Computed values

* Ge2STe in Pm, Al substituting for Ge (2-fold site), under +0.8% of biaxial strain in the (001) plane (on the ordered crystal's own axes), 1 in 16: PBE (remark: doubtful: the moment doesn't fit the electron count, so bands are partly filled on this k-mesh) M$_{tot}$ per cell 0.598 Bohr magnetons, largest on-site spin moment 0.069 Bohr magnetons
* Mg6ZnCdO8 in Cm: PBEsol atomic volume 12.4 Å³ per atom
* Au3CuSn4 in P-3m1, (10-10) surface, 3.7 Å film: PBEsol average distance from each atom to its closest neighbor 2.673 Å, film thickness (nucleus to nucleus) 2.068 Å, shortest interatomic distance d$_{min}$ 2.608 Å
* monoclinic ScBN$_2$ in No. 12, (0 0 1) slab, 9.8-Å-thick slab: SevenNet-0 (machine-learned potential) specific surface energy 0.74 J m⁻²
* YLiSi in P-62m, (10-10) surface, 6.0 Å film: optB88-vdW ionization potential 3.25 eV
* hexagonal AlInO$_3$ in No. 194, (10-10) slab, 11.3-Å-thick slab: PBE conduction band minimum below the vacuum level 4.18 eV
* tetragonal Zn$_2$C in No. 136, (0 0 1) slab, 4.9-Å-thick slab: r2SCAN average distance from each atom to its closest neighbor 1.926 Å, film thickness (nucleus to nucleus) 3.164 Å, shortest interatomic distance d$_{min}$ 1.893 Å
* monoclinic Hf$_3$SSe$_3$Te$_2$ in No. 8, nanosheet, 2 monolayers: PBE+D3(BJ) electronic DOS in a window of about ±0.2 eV centered on the Fermi energy 0.163 states/eV per atom
* triclinic BiSb$_3$Te$_6$ in No. 1, I incorporated on the Te sublattice (site 3 of 6), substitution level 1/18: PET-OMat-S+D3(BJ) (machine-learned potential) substitution energy E$_{sub}$ -0.42 eV
* monoclinic In$_3$Ga$_3$Se$_2$Te$_4$ in No. 8, Br incorporated on the Te sublattice (site 2 of 4), substitution level 1/12: r2SCAN+D3(BJ) unit cell dimension a 18.08 Å, lattice parameter b 4.093 Å, c-axis length 10.57 Å, average of the 3 shortest interatomic distances from the doping site 2.800 Å, relative change in volume per atom -1.092 %
* monoclinic WMo$_2$S$_6$ in No. 8: PBE+D3(BJ) atomic volume 17.2 Å³ per atom
* monoclinic ordered Sn$_{0.5}$Ge$_{0.5}$SSe in No. 6: PET-MAD-S 1.6+D3(BJ) (machine-learned potential) atomic volume 22.8 Å³ per atom
* hexagonal LiAg in No. 194, (10-10) slab, 12.7-Å-thick slab: revPBE (remark: doubtful: it includes the strain energy of another functional's geometry) specific surface energy 0.55 J m⁻²
* alpha-SnO in No. 129: SevenNet-l3i5 (machine-learned potential) (remark: doubtful: it includes the strain energy of another functional's geometry) enthalpy of formation -1.27 eV atom⁻¹ [expt.: formation enthalpy -280.7 kJ/mol (298 K)]
* triclinic NbWS$_3$Se in No. 1, neutral S-site vacancy (site 6 of 6), 24-atom supercell: vdW-DF-cx electronic DOS in a window of about ±0.4 eV centered on the Fermi energy 0.389 states/eV per atom
* wurtzite InAs, neutral As-on-In antisite, -3% biaxial strain in the (0001) plane, 36-atom supercell: PW91 computed largest gap near E$_F$ 0.267 eV, computed ε(lowest unoccupied) − ε(highest occupied) 0.267 eV [expt.: InAs (wurtzite, P63mc): band gap 0.48 eV (nanostructure, 10 K, polarized photocurrent spectroscopy)]
* orthorhombic Ge$_2$PBr in No. 31: LDA computed energy band gap 0.91 eV
* hexagonal TaSiC$_2$ in No. 186, neutral Si-on-C antisite (4-fold site), pure-element reservoirs, 32-atom supercell: PBE (remark: doubtful: it includes the strain energy of another functional's geometry) E$_f$ 3.16 eV
* ZnCdHg10Te12 in P1: rev-vdW-DF2 average electron effective mass 0.49 mₑ
* hexagonal WSSe in No. 187, neutral Se-site vacancy, pure-element reservoirs, 24-atom supercell: PET-OMat-S (machine-learned potential) (remark: doubtful: it includes the strain energy of another functional's geometry) E$_f$ 2.70 eV
* orthorhombic TiW in No. 65, (1 0 0) slab, 9.4-Å-thick slab: PBEsol E$_{vac}$ − E$_F$ 3.90 eV
* WVS4 in Amm2, neutral S vacancy (next to 3 V), under -3% of biaxial strain in the (10-10) plane, 24-atom cell, from the pure elements: SevenNet-0 (machine-learned potential) (remark: doubtful: it includes the strain energy of another functional's geometry) E$_f$ 1.33 eV
* corundum-type In$_2$O$_3$, (0001) slab, 9.8-Å-thick slab: r2SCAN specific surface energy 1.36 J m⁻²
* rhombohedral YCl in No. 166, nanosheet, 2 monolayers: r2SCAN+D3(BJ) energy of cleavage 0.23 J m⁻²